compound & space group & method & average volume per atom [Å³/atom] & expt. \\
\hline
tetragonal Rh$_{2}$PdSb & P4/mmm & r2SCAN meta-GGA & 15.4 & - \\
rhombohedral Li$_{3}$Pu$_{3}$TaS$_{8}$ & R$\bar{3}$m & r2SCAN meta-GGA & 21.8 & - \\
tetragonal Na$_{2}$CdTiO$_{4}$ & I$\bar{4}$ & r2SCAN meta-GGA & 15.0 & - \\
trigonal BaMnTeO$_{6}$ & P312 & r2SCAN+U & 14.7 & - \\
tetragonal ScZr$_{2}$Sn$_{2}$ & P4/mbm & r2SCAN meta-GGA & 23.1 & - \\
tetragonal Ti$_{4}$Nb$_{3}$ & I4/mmm & r2SCAN meta-GGA & 17.7 & - \\
hexagonal CsSb$_{4}$O$_{6}$Cl & P6/mmm & r2SCAN+rVV10 & 22.6 & - \\
orthorhombic Y$_{5}$RuSi$_{2}$ & Pbam & r2SCAN meta-GGA & 24.6 & - \\
monoclinic Ti$_{3}$NbCo & C2/m & r2SCAN meta-GGA & 15.8 & - \\
hexagonal Sc$_{2}$CSe & P6$_{3}$/mmc & r2SCAN meta-GGA & 16.4 & - \\
rhombohedral Ba$_{4}$Rh$_{3}$ZrO$_{12}$ & R$\bar{3}$m & r2SCAN meta-GGA & 14.0 & - \\
Zr2MnZn6 & P-3m1 & r2SCAN meta-GGA & 16.0 & - \\
Ca3Zn7Ga4 & C2/m & r2SCAN meta-GGA & 18.3 & - \\
La2CoGa4Sn2 & I4/mmm & r2SCAN meta-GGA & 21.5 & - \\
orthorhombic NaCa$_{2}$GaF$_{8}$ & Cmmm & r2SCAN meta-GGA & 14.1 & - \\
Sr2Au3In2 & Cmcm & r2SCAN meta-GGA & 25.8 & - \\
trigonal K$_{6}$Mn$_{3}$Br$_{14}$ & P3 & r2SCAN+U+rVV10 & 33.1 & - \\
Sc2Ru & I4/mmm & r2SCAN meta-GGA & 19.8 & - \\
tetragonal Pd$_{5}$Au$_{4}$Al$_{4}$ & I4/m & r2SCAN meta-GGA & 15.3 & - \\
MnTi5(PO4)6 & P1 & r2SCAN+U & 12.3 & - \\
cubic Mg$_{4}$Co$_{7}$P$_{6}$ & Im$\bar{3}$m & r2SCAN meta-GGA & 12.0 & - \\
monoclinic Zr$_{8}$C$_{4}$N$_{3}$ & C2/m & r2SCAN meta-GGA & 13.5 & - \\
A15 Ti$_{3}$Ir & - & r2SCAN meta-GGA & 15.7 & volume 15.64 Å³/atom (diffraction) \\
monoclinic Bi$_{3}$AsTe$_{2}$ & C2/c & r2SCAN+rVV10 & 30.8 & - \\